DFT results

IrY3Zn2 [P4/mmm, #123] / DFT (PBEsol) / ρ × λ parallel to the c axis: 21.95 10⁻¹⁶ Ω m²
As2Cs3Na3 [R-3m, #166] / SevenNet-l3i5 (machine-learned potential) / atomic volume: 41.4 Å³/atom
Al2NiPt [P4/mmm, #123], -0.8% uniaxial strain along [001] / GAM / lowest Γ-point phonon frequency excluding acoustic modes (imaginary reported as negative): 116.7 cm-1
BePSb3Si2Zn [P1, #1] / r2SCAN meta-GGA / ΔE_f: -0.06 eV/atom
Al2AsGa2Sb3 [P3m1, #156] / SevenNet-0 (machine-learned potential) / stiffness matrix element C44: 17.04 GPa / Poisson's ratio (Voigt–Reuss–Hill average): 0.326 / Vickers hardness (empirical model): 2.835 GPa / aggregate compressional wave velocity V_P: 3.961 km s⁻¹ / shear sound speed (polycrystalline): 2.012 km s⁻¹ / Debye temperature from elastic constants: 220.2 K
BiLiRb2 [Cmcm, #63], -1% biaxial strain in the (001) plane / vdW-DF-C09 / elastic strain energy: 0.765 meV atom⁻¹ / direction-averaged in-plane stress σ_ip (positive for tension): -0.317 GPa
AgAlGeS4 [I-4] / PET-OMAD-S (machine-learned potential) / lowest Γ-point phonon frequency excluding acoustic modes (imaginary reported as negative): 61.44 cm-1
SnSi3 [P3m1], on the lattice of GeSi3 / r2SCAN meta-GGA / average DOS within approximately ±0.4 eV of the Fermi level: 0.101 states/eV per atom
Cu2Sc3Zr [P4/mmm, #123], +2.4% biaxial strain in the (001) plane / AM05 (remark: doubtful) / elastic strain energy: 8.907 meV atom⁻¹
AlCuNiTi [P63mc, #186] / r2SCAN meta-GGA / atomic volume: 13.4 Å³/atom
Ga2LaN5Sc2 [R-3m, #166] / r2SCAN meta-GGA / atomic volume: 11.8 Å³/atom
In4Al3As2Sb5 [R3m], +2% uniaxial strain along [0001] / MACE-MPA-0 (machine-learned potential) / elastic strain energy: 2.768 meV atom⁻¹ / uniaxial stress (tension positive): 1.400 GPa
AgCl6RbSn [P312, #149], on the lattice of CsAgSnCl6 / DSH / calculated minimum direct energy gap: 6.059 eV
Cu2HgS4Si [Pc, #7] / HSE06 hybrid DFT / calculated band-gap energy: 1.96 eV
chalcopyrite cadmium germanium arsenide [I-42d, #122], at 2 GPa / r2SCAN meta-GGA (remark: without LO-TO splitting) / maximum zone-center phonon frequency (no LO-TO splitting): 273 cm-1; vs experiment: CdGeAs2 (I-42d) at ambient pressure: highest zone-centre phonon = 273.7 cm⁻¹ (room-temperature micro-Raman)
AuGeIn2Sr [I4mm, #107] / HSE06 hybrid DFT / atomic volume: 24.8 Å³/atom
Cd3S2Te2Zn [Fmm2, #42] / r2SCAN meta-GGA (remark: without LO-TO splitting) / maximum zone-center phonon frequency (no LO-TO splitting): 266 cm-1
L12 NbRh3, -1% biaxial strain in the (111) plane / DFT (PBEsol) / lowest Γ-point phonon frequency excluding acoustic modes (imaginary reported as negative): 152.8 cm-1
Cu4SSeTe2 [P3m1, #156], +2% biaxial strain in the (10-10) plane / HISS+SOC / calculated band-gap energy: 0.00 eV
MgPt3S8 [R-3m, #166] / HSE06+D3(BJ) / atomic volume: 17.9 Å³/atom
Ca2Pd [I4/mmm] / SevenNet-0 (machine-learned potential) / atomic volume: 28.7 Å³/atom
GeSi [P63mc, #186], +1% biaxial strain in the (10-10) plane, other dimensions held / HSE06 hybrid DFT / ⟨d_NN⟩: 2.411 Å / shortest center-to-vertex distance in the Ge coordination polyhedron: 2.410 Å / d_max from Ge to its first coordination shell: 2.441 Å
Ag2CdSSe3Si [Cm, #8] / DFT (PBEsol) / atomic volume: 24.0 Å³/atom
rock-salt NbC [Fm-3m], +2% biaxial strain in the (110) plane / r2SCAN meta-GGA / volumetric mass density: 7.533 g cm⁻³ / ⟨d_NN⟩: 2.250 Å / shortest center-to-vertex distance in the C coordination polyhedron: 2.250 Å / d_max from C to its first coordination shell: 2.286 Å / strain perpendicular to the (110) plane: -1.234 %; vs experiment: unstrained NbC (face-centred cubic, Fm-3m): density = 7.85 g/cm³
ScAuAg [I4mm], -1% uniaxial strain along [110] / r2SCAN meta-GGA / mean strain normal to the load axis: 0.213 %
NaO3Ru [R-3c, #167] / DFT-LDA (remark: doubtful: it includes the strain energy of another functional's geometry) / ΔE_f: -1.55 eV/atom
NPdV3 [Pm-3m, #221] / HSE12s / calculated band-gap energy: 0.00 eV
Cl4MgNaRb [I4mm, #107] / DFT (PBEsol) / lowest Γ-point phonon frequency excluding acoustic modes (imaginary reported as negative): -69.66 cm-1 / ε_∞ (isotropic average): 2.653 / long-wavelength index of refraction (isotropic average): 1.629 / n_e − n_o: -0.009
wurtzite ZnO [P63mc], -3% biaxial strain in the (10-10) plane / HSE06 hybrid DFT (remark: without LO-TO splitting) / maximum zone-center phonon frequency (no LO-TO splitting): 559 cm-1; vs experiment: unstrained ZnO (P63mc): highest zone-centre phonon = 551.7 cm⁻¹ (single crystal, 10 K, inelastic neutron scattering)
PdF3 (palladium trifluoride) [R-3c, #167], +1.8% shear strain between [1-100] and [11-20] / HSE06 hybrid DFT / calculated band-gap energy: 0.00 eV
HgMg2Te4Zn [P-4m2, #115] / optB88-vdW / ΔE_f: -0.60 eV/atom
GaI5Na4 [I4/m, #87] / SCAN (remark: doubtful: it includes the strain energy of another functional's geometry) / ΔE_f: -1.34 eV/atom